First-principles data

crystal & symmetry & functional & computed energy gap [eV] & measured \\
\hline
Sn2O3 & R-3 & hybrid DFT (HSE06) & 3.24 & - \\
Ba4Bi2O & I4mm & hybrid DFT (HSE06) & 1.11 & - \\
YCu4Hg & F-43m & DFT (r2SCAN) & 0.00 & - \\
θ-Al2O3 & - & hybrid DFT (HSE06) & 6.61 & band gap = 7.4 eV (θ) \\
NaGaW2O8 & P2/c & hybrid DFT (HSE06) & 4.74 & - \\
HfGeTe4 & Cmc21 & r2SCAN+D4 & 0.55 & band gap = 0.6 eV (UV-vis-NIR absorption) \\
LaBN2 & P-1 & hybrid DFT (HSE06) & 3.25 & - \\
Cu5Ag4 & I4/mmm & DFT (r2SCAN) & 0.00 & - \\
ZrSi2O6 & C2/c & an optimally tuned hybrid with spin-orbit coupling & 8.43 & - \\
Li5AsSe4Br2 & Amm2 & hybrid DFT (HSE06) & 2.13 & - \\
CuGaTeS & I2_12_12_1 & HSEsol & 1.36 & - \\
Ba2PCl & R-3m & DD-r2SCANH with spin-orbit coupling & 2.43 & - \\
Hf2GeN & P63/mmc & DFT (r2SCAN) & 0.00 & - \\
ordered Mg0.5Hg0.5Te & I-42d & hybrid DFT (HSE06) & 1.55 & - \\
AgZnInSe3 & Cm & hybrid DFT (HSE06) & 0.95 & - \\
Li2MgCdP2 & I-42d & hybrid DFT (HSE06) & 2.07 & - \\